formula; symmetry; system; functional; remark; result; measured
PdK₃F₅; Pnma, #62; -; r²SCAN; -; high-frequency dielectric constant ε∞ (r2SCAN) 2.20; -
BiPtSr; P6̄m2, #187; -; r2SCAN+rVV10; -; "crystal density 9.89 g/cc; energy relative to competing phases 42 meV/atom; cohesive energy (E_coh) 4.36 eV/atom; density of states at the Fermi level 0.44 per eV per atom"; -
Ni₃GdB₂; P6/mmm, #191; -; r²SCAN; -; K0 195 GPa; -
mercury(I) tungstate; C2/c, #15; -; an optimally tuned hybrid with spin-orbit coupling; -; computed energy gap 3.2 eV; -
chromium monoselenide; P4/nmm, #129; -; r2SCAN+rVV10; -; net spin moment 0.0 μB per atom; -
Sr₄As₂O; I4/mmm, #139; -; r²SCAN; -; me* 0.31 m_e; -
Rh₆LuGe₄; P6̄m2, #187; -; r²SCAN; -; volume per atom 15 Å3/atom; -
rock-salt strontium monosulfide; Fm3̄m, #225; -; HSE06+D3; -; heat of formation -2.5 eV/atom; formation enthalpy -2.45 eV/atom (298 K, thermochemical tables)
HfLiON; Pmmn, #59; -; HSE; -; net spin moment 0.0 μB per atom; -
NbV2; Fd-3m; -; r²SCAN; -; heat of formation 0.0 eV/atom; -
Sn₂InI₅; I4/mcm, #140; -; r2SCAN+rVV10; -; computed Kane energy at the minimum direct band gap 0.00 eV; -
Ga2SiO5; Pnnm; -; r²SCAN; -; "crystal density 4.42 g/cc; energy relative to competing phases 19 meV/atom; cohesive energy (E_coh) 5.49 eV/atom"; -
Zn₂SbBF₄; P2₁2₁2₁, #19; -; r2SCAN+rVV10; -; "crystal density 4.02 g/cc; cohesive energy (E_coh) 4.02 eV/atom"; -
Cs3RhClF5; C2/m; -; r2SCAN+rVV10; -; "crystal density 4.66 g/cc; energy relative to competing phases 3 meV/atom; cohesive energy (E_coh) 3.90 eV/atom"; -
CdHf₃B₄; P6̄m2, #187; -; r²SCAN; -; "electron-phonon resistivity at 300 K along the direction of highest conductivity 9.25 μΩ·cm; ratio of the largest to the smallest principal resistivity 6.83; phonon-limited resistivity at 77 K from the Ziman formula (r2SCAN) 1.99 μΩ·cm; phonon-limited temperature coefficient of resistivity α (r2SCAN, 300 K) 0.396 % per K; electron transport lifetime τtr at 300 K (Drude model, r2SCAN) 20.6 fs; plasma energy ħω_p (r2SCAN) 4.29 eV"; -
Os2TiSi; Fm-3m; -; r²SCAN; -; net spin moment 0.0 μB per atom; -
AuTlTe₂; C2/m, #12; -; r2SCAN+rVV10; -; net spin moment 0.0 μB per atom; -
AuTh2N2; I4/mmm; -; GGA-PBEsol; -; "crystal density 11.42 g/cc; density of states at the Fermi level 0.36 per eV per atom"; -
AuCu3-type Sn₃Y; -; -; r²SCAN; -; "crystal density 7.14 g/cc; energy relative to competing phases 82 meV/atom; cohesive energy (E_coh) 3.87 eV/atom; density of states at the Fermi level 0.60 per eV per atom"; -
ScBC; P6̄m2, #187; -; r2SCAN+rVV10; -; net spin moment 0.0 μB per atom; -
palladium thiophosphate; P3̄m1, #164; temperature: 300; r2SCAN+rVV10; -; "maximum over directions of the lattice thermal conductivity (LTC) at 300 K using r²SCAN with a dispersion correction 3.0 W m⁻¹ K⁻¹; Tr(κL)/3 of the isotopically pure material at 300 K (BTE, r2SCAN functional) 2.86 W m⁻¹ K⁻¹; 4-phonon to total scattering rate ratio for heat-carrying modes (phonon BTE, r2SCAN, 300 K) 8 %; mean free path above which phonons carry half of the heat at 300 K (Boltzmann transport, r²SCAN) 36.3 nm"; -
YGeSbO₆; Cm, #8; -; HSE; -; computed energy gap 4.7 eV; -
HoBiCd2O6; R3; -; GGA-PBEsol; without LO-TO splitting; highest optical phonon frequency at Γ 622 cm⁻¹; -
CdLiF₃; R3c, #161; -; r²SCAN; -; volume per atom 12 Å3/atom; -